Calculated properties

Crystal & Space group & Functional & Formation energy per atom [eV/atom] & experiment \\
\hline
α-VAg$_3$O$_4$ & - & DFT-PBE & -1.12 & - \\
BN & F-43m & revTPSS & -1.19 & formation enthalpy -266.9 kJ/mol (powder, 298.15 K, fluorine bomb calorimetry) \\